{"compound": "stannite CdCu2SiTe4", "space_group": "I-42m", "method": "r2SCAN meta-GGA", "r2SCAN Boltzmann-transport lattice thermal conductivity κl along the best-conducting direction at 300 K [W m⁻¹ K⁻¹]": 5.32, "r2SCAN isotope effect P = (κ_pure − κ_nat)/κ_nat on the lattice thermal conductivity at 300 K [%]": 1.7}
{"compound": "AlCuHg2Se4", "space_group": "I-4", "method": "r2SCAN meta-GGA", "r2SCAN Boltzmann-transport lattice thermal conductivity κl along the best-conducting direction at 300 K [W m⁻¹ K⁻¹]": 0.81}
{"compound": "magnesium germanium phosphide", "space_group": "I-42d", "method": "r²SCAN+rVV10", "r2SCAN Boltzmann-transport lattice thermal conductivity κl along the best-conducting direction at 300 K [W m⁻¹ K⁻¹]": 24.87}
{"compound": "BiCuTe2", "space_group": "P3m1", "system": "temperature: 300", "method": "r²SCAN+rVV10", "r2SCAN Boltzmann-transport lattice thermal conductivity κl along the best-conducting direction at 300 K [W m⁻¹ K⁻¹]": 1.58, "Tr(κL)/3 of the isotopically pure material at 300 K (BTE, r2SCAN functional) [W m⁻¹ K⁻¹]": 1.43, "fractional four-phonon contribution to the inverse lifetime of heat-carrying phonons at 300 K from Boltzmann transport theory at the r2SCAN level [%]": 14.1, "cutoff MFP giving half of the total lattice thermal conductivity at 300 K by the BTE with the r2SCAN meta-GGA [nm]": 37.6, "BTE-calculated LTC along the a axis at 300 K using r2SCAN [W m⁻¹ K⁻¹]": 1.58, "component of the lattice thermal conductivity tensor along b at 300 K (DFT-r2SCAN, BTE) [W m⁻¹ K⁻¹]": 1.58}
{"compound": "ordered In0.75Ga0.25P", "space_group": "I-42m", "system": "temperature: 300", "method": "r2SCAN meta-GGA", "r2SCAN Boltzmann-transport lattice thermal conductivity κl along the best-conducting direction at 300 K [W m⁻¹ K⁻¹]": 43.00, "Tr(κL)/3 of the isotopically pure material at 300 K (BTE, r2SCAN functional) [W m⁻¹ K⁻¹]": 42.81, "fractional four-phonon contribution to the inverse lifetime of heat-carrying phonons at 300 K from Boltzmann transport theory at the r2SCAN level [%]": 21.2, "cutoff MFP giving half of the total lattice thermal conductivity at 300 K by the BTE with the r2SCAN meta-GGA [nm]": 497.8, "BTE-calculated LTC along the a axis at 300 K using r2SCAN [W m⁻¹ K⁻¹]": 43.00, "component of the lattice thermal conductivity tensor along b at 300 K (DFT-r2SCAN, BTE) [W m⁻¹ K⁻¹]": 43.00}
{"compound": "Cd2V2O7", "space_group": "C2/m", "method": "r2SCAN meta-GGA", "r2SCAN Boltzmann-transport lattice thermal conductivity κl along the best-conducting direction at 300 K [W m⁻¹ K⁻¹]": 2.88}
{"compound": "ZnBe2Te3", "space_group": "Cc", "method": "r²SCAN+rVV10", "r2SCAN Boltzmann-transport lattice thermal conductivity κl along the best-conducting direction at 300 K [W m⁻¹ K⁻¹]": 19.53, "κL enhancement of the isotopically pure crystal over natural abundance at 300 K in r2SCAN with van der Waals interactions [%]": 7.9}
{"compound": "zinc-blende gallium arsenide", "space_group": "F-43m", "method": "r2SCAN meta-GGA", "r2SCAN Boltzmann-transport lattice thermal conductivity κl along the best-conducting direction at 300 K [W m⁻¹ K⁻¹]": 44.30, "r2SCAN isotope effect P = (κ_pure − κ_nat)/κ_nat on the lattice thermal conductivity at 300 K [%]": 2.35}
{"compound": "MgZn2Se3", "space_group": "Cmc21", "system": "temperature: 300", "method": "r2SCAN meta-GGA", "r2SCAN Boltzmann-transport lattice thermal conductivity κl along the best-conducting direction at 300 K [W m⁻¹ K⁻¹]": 12.80, "Tr(κL)/3 of the isotopically pure material at 300 K (BTE, r2SCAN functional) [W m⁻¹ K⁻¹]": 12.31, "fractional four-phonon contribution to the inverse lifetime of heat-carrying phonons at 300 K from Boltzmann transport theory at the r2SCAN level [%]": 15.3, "cutoff MFP giving half of the total lattice thermal conductivity at 300 K by the BTE with the r2SCAN meta-GGA [nm]": 161.7, "BTE-calculated LTC along the a axis at 300 K using r2SCAN [W m⁻¹ K⁻¹]": 10.99, "component of the lattice thermal conductivity tensor along b at 300 K (DFT-r2SCAN, BTE) [W m⁻¹ K⁻¹]": 11.72, "experimental value": "MgZn2Se3 (alloy, P63mc): thermal conductivity = 2.287 W/(m K) (295 K, photopyroelectric calorimetry)"}
{"compound": "calcium pyrovanadate", "space_group": "P-1", "method": "r²SCAN+rVV10", "r2SCAN Boltzmann-transport lattice thermal conductivity κl along the best-conducting direction at 300 K [W m⁻¹ K⁻¹]": 2.95}
{"compound": "SSiTe", "space_group": "Ima2", "system": "temperature: 300", "method": "r²SCAN+rVV10", "r2SCAN Boltzmann-transport lattice thermal conductivity κl along the best-conducting direction at 300 K [W m⁻¹ K⁻¹]": 6.15, "Tr(κL)/3 of the isotopically pure material at 300 K (BTE, r2SCAN functional) [W m⁻¹ K⁻¹]": 2.41, "fractional four-phonon contribution to the inverse lifetime of heat-carrying phonons at 300 K from Boltzmann transport theory at the r2SCAN level [%]": 26.3, "cutoff MFP giving half of the total lattice thermal conductivity at 300 K by the BTE with the r2SCAN meta-GGA [nm]": 18.6, "BTE-calculated LTC along the a axis at 300 K using r2SCAN [W m⁻¹ K⁻¹]": 6.15, "component of the lattice thermal conductivity tensor along b at 300 K (DFT-r2SCAN, BTE) [W m⁻¹ K⁻¹]": 0.43}
{"compound": "AlCuS4Zn2", "space_group": "I-42m", "method": "r2SCAN meta-GGA", "r2SCAN Boltzmann-transport lattice thermal conductivity κl along the best-conducting direction at 300 K [W m⁻¹ K⁻¹]": 12.49}
{"compound": "As2CaP", "space_group": "P-1", "system": "temperature: 300", "method": "r²SCAN+rVV10", "remark": "without scattering by electrons", "r2SCAN Boltzmann-transport lattice thermal conductivity κl along the best-conducting direction at 300 K [W m⁻¹ K⁻¹]": 4.08, "Tr(κL)/3 of the isotopically pure material at 300 K (BTE, r2SCAN functional) [W m⁻¹ K⁻¹]": 3.41, "BTE-calculated LTC along the a axis at 300 K using r2SCAN [W m⁻¹ K⁻¹]": 2.72, "component of the lattice thermal conductivity tensor along b at 300 K (DFT-r2SCAN, BTE) [W m⁻¹ K⁻¹]": 3.94, "c-axis κ_lat at 300 K from first-principles Boltzmann transport (r²SCAN) [W m⁻¹ K⁻¹]": 3.67}
{"compound": "lithium metasilicate", "space_group": "Cmc2_1", "method": "r2SCAN meta-GGA", "r2SCAN Boltzmann-transport lattice thermal conductivity κl along the best-conducting direction at 300 K [W m⁻¹ K⁻¹]": 16.34}
{"compound": "MgCdSe2", "space_group": "P-4m2", "method": "r²SCAN+rVV10", "r2SCAN Boltzmann-transport lattice thermal conductivity κl along the best-conducting direction at 300 K [W m⁻¹ K⁻¹]": 7.21, "κL enhancement of the isotopically pure crystal over natural abundance at 300 K in r2SCAN with van der Waals interactions [%]": 3.17}
{"compound": "P3SbSn2Zn2", "space_group": "C2", "method": "r²SCAN+rVV10", "r2SCAN Boltzmann-transport lattice thermal conductivity κl along the best-conducting direction at 300 K [W m⁻¹ K⁻¹]": 20.07}
{"compound": "ZnIn2Se4", "space_group": "I-4", "method": "r²SCAN+rVV10", "r2SCAN Boltzmann-transport lattice thermal conductivity κl along the best-conducting direction at 300 K [W m⁻¹ K⁻¹]": 5.12}
{"compound": "AgCuHgSiTe4", "space_group": "I-4", "method": "r2SCAN meta-GGA", "r2SCAN Boltzmann-transport lattice thermal conductivity κl along the best-conducting direction at 300 K [W m⁻¹ K⁻¹]": 1.27}
{"compound": "Ruddlesden–Popper Ba3O7Sn2", "method": "r2SCAN meta-GGA", "r2SCAN Boltzmann-transport lattice thermal conductivity κl along the best-conducting direction at 300 K [W m⁻¹ K⁻¹]": 6.26}
{"compound": "Ca3SiO", "space_group": "Pnma", "method": "r2SCAN meta-GGA", "r2SCAN Boltzmann-transport lattice thermal conductivity κl along the best-conducting direction at 300 K [W m⁻¹ K⁻¹]": 3.65}
{"compound": "β-pentalithium aluminate", "method": "r2SCAN meta-GGA", "r2SCAN Boltzmann-transport lattice thermal conductivity κl along the best-conducting direction at 300 K [W m⁻¹ K⁻¹]": 10.35}
{"compound": "ordered In0.125Ga0.875Sb", "space_group": "F-43m", "method": "r²SCAN+rVV10", "r2SCAN Boltzmann-transport lattice thermal conductivity κl along the best-conducting direction at 300 K [W m⁻¹ K⁻¹]": 21.10, "κL enhancement of the isotopically pure crystal over natural abundance at 300 K in r2SCAN with van der Waals interactions [%]": 1.36}
{"compound": "ordered Mg0.75Zn0.25Te", "space_group": "I-42m", "system": "temperature: 300", "method": "r²SCAN+rVV10", "r2SCAN Boltzmann-transport lattice thermal conductivity κl along the best-conducting direction at 300 K [W m⁻¹ K⁻¹]": 11.15, "Tr(κL)/3 of the isotopically pure material at 300 K (BTE, r2SCAN functional) [W m⁻¹ K⁻¹]": 11.43, "fractional four-phonon contribution to the inverse lifetime of heat-carrying phonons at 300 K from Boltzmann transport theory at the r2SCAN level [%]": 18.3, "cutoff MFP giving half of the total lattice thermal conductivity at 300 K by the BTE with the r2SCAN meta-GGA [nm]": 230.9, "BTE-calculated LTC along the a axis at 300 K using r2SCAN [W m⁻¹ K⁻¹]": 11.15, "component of the lattice thermal conductivity tensor along b at 300 K (DFT-r2SCAN, BTE) [W m⁻¹ K⁻¹]": 11.15}
{"compound": "Hf3WN6", "space_group": "Cmc21", "method": "r2SCAN meta-GGA", "r2SCAN Boltzmann-transport lattice thermal conductivity κl along the best-conducting direction at 300 K [W m⁻¹ K⁻¹]": 7.20}
{"compound": "Li2GeO3", "space_group": "Cmc21", "method": "r2SCAN meta-GGA", "r2SCAN Boltzmann-transport lattice thermal conductivity κl along the best-conducting direction at 300 K [W m⁻¹ K⁻¹]": 17.14}
{"compound": "CuInSe4Zn2", "space_group": "I-42m", "method": "r2SCAN meta-GGA", "r2SCAN Boltzmann-transport lattice thermal conductivity κl along the best-conducting direction at 300 K [W m⁻¹ K⁻¹]": 8.24}
{"compound": "ilmenite lithium niobate", "method": "r2SCAN meta-GGA", "r2SCAN Boltzmann-transport lattice thermal conductivity κl along the best-conducting direction at 300 K [W m⁻¹ K⁻¹]": 3.18}
{"compound": "Ag2AlGaS2Se2", "space_group": "C2", "method": "r2SCAN meta-GGA", "r2SCAN Boltzmann-transport lattice thermal conductivity κl along the best-conducting direction at 300 K [W m⁻¹ K⁻¹]": 0.73}
{"compound": "O6SbTiTl", "space_group": "P312", "method": "r2SCAN meta-GGA", "r2SCAN Boltzmann-transport lattice thermal conductivity κl along the best-conducting direction at 300 K [W m⁻¹ K⁻¹]": 6.67}
{"compound": "CuInMgTe3", "space_group": "I-42d", "system": "temperature: 300", "method": "r²SCAN+rVV10", "r2SCAN Boltzmann-transport lattice thermal conductivity κl along the best-conducting direction at 300 K [W m⁻¹ K⁻¹]": 6.64, "Tr(κL)/3 of the isotopically pure material at 300 K (BTE, r2SCAN functional) [W m⁻¹ K⁻¹]": 6.16, "relative weight of four-phonon processes in the scattering of heat-conducting phonons at 300 K from r2SCAN with van der Waals interactions [%]": 19.9, "cutoff MFP giving half of the total lattice thermal conductivity at 300 K by the BTE with the r2SCAN meta-GGA [nm]": 147.3, "BTE-calculated LTC along the a axis at 300 K using r2SCAN [W m⁻¹ K⁻¹]": 6.64, "component of the lattice thermal conductivity tensor along b at 300 K (DFT-r2SCAN, BTE) [W m⁻¹ K⁻¹]": 6.64}
{"compound": "BaO8OsSr2", "space_group": "P2/m", "method": "r2SCAN meta-GGA", "r2SCAN Boltzmann-transport lattice thermal conductivity κl along the best-conducting direction at 300 K [W m⁻¹ K⁻¹]": 3.48}
{"compound": "AlGa2N3", "space_group": "Imm2", "method": "r2SCAN meta-GGA", "r2SCAN Boltzmann-transport lattice thermal conductivity κl along the best-conducting direction at 300 K [W m⁻¹ K⁻¹]": 149.82}